DFT results

Q: What does PBEsol+DMFT give for TiAgGa [#194]?
A: The maximum long-time d-shell magnetic moment in the paramagnetic phase is 0.435 μB, the largest instantaneous d-shell magnetic moment is 1.716 μB and the quasiparticle mass enhancement is 1.358.

Task: estimate the PET-MAD-S 1.6 (machine-learned potential) result for YPo [#225].
Answer: V/N 31.7 Å³/atom
Experimentally, it has a volume of 30.53 Å³/atom (diffraction).

Task: estimate the MS2 result for ordered Sn0.5Ge0.5 [#51].
Answer: V/N 28.5 Å³/atom

Task: estimate the WC result for YCo [#63] (-1% strain applied along the [100] axis).
Answer: calculated E_gap 0.00 eV

Task: estimate the SCAN+rVV10 result for Cu2CdSiO4 [#40] (remark: doubtful: it includes the strain energy of another functional's geometry).
Answer: formation energy from the elements -1.41 eV per atom

Task: estimate the DFT-r2SCAN result for CuAg2Se [#12].
Answer: mean distance between the selenium site and the 2 closest atoms 2.449 angstrom

Q: What does DFT-PBEsol give for TmCsTe2 [#166]?
A: The formation energy from the elements is -1.25 eV per atom.

Task: estimate the SG4 result for TiNiCu2 [#11] (biaxially strained by +1% in the (001) plane, cell otherwise fixed).
Answer: density of states within about 0.2 eV of the Fermi energy 0.690 states/eV per atom

Task: estimate the PET-OMat-S (machine-learned potential) result for ordered SnSe0.75Te0.25 [#65] ((010)-plane biaxial strain: -1.2%).
Answer: V/N 28.4 Å³/atom

Task: estimate the rVV10 result for C4HN5 [#14] (+1.5% strain applied along the [100] axis).
Answer: V/N 12.3 Å³/atom
In the lab, unstrained C4HN5 (P21/c) shows a volume of 12.72 Å³/atom (200 K, diffraction).

Task: estimate the DFT-PBEsol result for Cr8Sn [I4/mmm] (on the lattice of Fe8Sn).
Answer: calculated E_gap 0.00 eV

Task: estimate the DFT-PBEsol result for C9H8BrNO2 [#2] (under an applied pressure of 2 GPa).
Answer: calculated smallest valence-to-conduction band gap at the same k-point 1.802 eV

Q: What does DFT-r2SCAN give for MnFeGe2 [#123] (using the MnFeSi2 cell parameters)?
A: The vL (polycrystal) is 6.839 km s⁻¹, the polycrystalline transverse sound velocity is 3.243 km s⁻¹ and the elastic Debye temperature θD is 498.5 K.

Task: estimate the DFT (LDA) result for delafossite silver indium oxide [#166].
Answer: calculated E_gap 0.38 eV
As measured, it has a band gap of 2.1 eV (3-layer polytype, powder, diffuse reflectance).

Task: estimate the GFN1-xTB (tight binding) result for Pb4SSeTe2 [Imma].
Answer: V/N 27.1 Å³/atom

Task: estimate the r2SCAN+D3(BJ) result for Zr3Pt4As4 [I-42m].
Answer: hole eff. mass (directional harmonic avg.) 0.284 m₀

Task: estimate the CHGNet 0.3.0 (machine-learned potential) result for ordered GeS0.5Te0.5 [#122].
Answer: V/N 26.3 Å³/atom

Q: What does DFT-PBEsol give for Ta4SnC2As [#187] ((0001)-plane biaxial strain: +2.4%)?
A: The density of states within about 0.2 eV of the Fermi energy is 0.351 states/eV per atom, the ΔE vs. the undeformed cell is 11.29 meV/atom and the mean in-plane stress (negative in compression) is 5.437 GPa.

Task: estimate the DFT-HSE06 result for AgPb2As3 [#9] (using the AgGe2As3 cell parameters).
Answer: calculated E_gap 0.00 eV

Q: What does DFT-r2SCAN give for BaSrScFeO6 [#216] (remark: not the ground state)?
A: The formation energy from the elements is -2.76 eV per atom.

Task: estimate the rev-vdW-DF2 result for HfZrSnS3Se3 [#8] (using the HfZrTiS3Se3 cell parameters).
Answer: 50th-percentile optical transition energy 2.929 eV

Task: estimate the DFT (LDA) result for Ru3Mo2C2N3 [#160] (under an applied pressure of 16 GPa) (remark: doubtful: the average over energy may be far from the value at the Fermi level itself, and can even change the other way).
Answer: density of states within about 0.2 eV of the Fermi energy 0.484 states/eV per atom

Task: estimate the DFT-r2SCAN result for Fe5Co2Pd [#119] ((001)-plane biaxial strain: +1.5%).
Answer: magnetic moment per atom 2.23 μ_B/atom

Q: What does PET-OMAD-S+D3(BJ) (machine-learned potential) give for C12H12CrO6 [#146] (under an applied pressure of 1 GPa)?
A: The V/N is 9.0 Å³/atom.
As measured, C12H12CrO6 (R3) at ambient pressure has a volume of 10.30 Å³/atom (293 K, diffraction).